Calculated properties

Calculations on AlCuF6 (R-3) with r2SCAN yield a maximum site-projected spin moment of 1.205 μ_B.
Calculations on SrLaIn (P63/mmc) with mBEEF (remark: doubtful: it includes the strain energy of another functional's geometry) yield a formation enthalpy of -0.46 eV atom⁻¹.
Calculations on a sheet of BiSbSeTe2 (Cm) (2 layers) with r2SCAN+D3(BJ) yield a cleavage energy of 0.32 J/m^2.
With BEEF-vdW, we obtain for a neutral Ga-on-Cu antisite (site 2 of 2) in Cu2GaAlO4 (Pmma) (32-atom cell) a calculated maximum gap around the Fermi energy of 0.796 eV and a calculated HOMO-LUMO energy gap ΔEHL of 0.796 eV. In experiments on undoped CuAl0.5Ga0.5O2 (alloy, R-3m), the band gap is 2.84 eV (optical absorption).
Calculations on Co6Ga5Ge (Cmmm) with r2SCAN yield a unit-cell parameter a of 4.037 angstrom, a unit-cell edge length b of 12.13 angstrom and a length of lattice vector c of 5.711 angstrom.
With PBEsol+DMFT, we obtain for Ga substituting for Si in LiNi2Si (Fm-3m) (1 in 8) a largest paramagnetic-state d-shell local moment at long times of 0.083 μ_B and a highest instantaneous on-site magnetic moment of the d electrons of 0.956 μ_B.
Calculations on the (100) facet of Cu2PdPt8 (C2/m) (d_slab = 13.4 Å) with r2SCAN yield an average nearest-neighbor distance of 2.645 angstrom, a film thickness (nucleus to nucleus) of 12.49 angstrom and a minimum interatomic distance of 2.555 angstrom.
Calculations on GaIn2Sc2N5 (C2/m) with PBEsol yield a compression modulus of 197 GPa.
Calculations on the (100) facet of AgPdSrSi2 (I-4m2) (d_slab = 4.3 Å) with LDA (remark: doubtful: it includes the strain energy of another functional's geometry) yield a γ_surf of 1.10 J/m^2.
With r2SCAN+D3(BJ), we obtain for a sheet of TiSnSSe3 (Cm) (2 layers) (remark: doubtful) a work function Φ of 6.00 eV.
Calculations on the (110) facet of Cu8Ge (I4/mmm) (d_slab = 10.7 Å) with MACE-MPA-0 (machine-learned potential) yield a γ_surf of 1.55 J/m^2.
Calculations on TiZrS2Se2 (P2/m) with r2SCAN+D3(BJ) yield a volume per atom of 22.3 A^3/atom.